ZnGa2O4 (Fd-3m): theory against experiment

### Lattice thermal conductivity at 300 K
| source | value | notes |
|---|---|---|
| Boltzmann equation in PET-OMat, on a structure that the potential relaxed and DFT didn't, by the Boltzmann equation in a learned potential | 18.52 W/(m K) | calculated |
| Boltzmann equation in PET-MAD, on a structure that the potential relaxed and DFT didn't, by the Boltzmann equation in a learned potential | 21.1 W/(m K) | calculated |
| lab | 22.1 W/(m K) | thermal conductivity, spinel, single crystal, 298 K |
| lab | 22.9 W/(m K) | thermal conductivity, single crystal, 295 K, 2-omega method |
| lab | 19.46 W/(m K) | thermal conductivity, polycrystal, 295 K |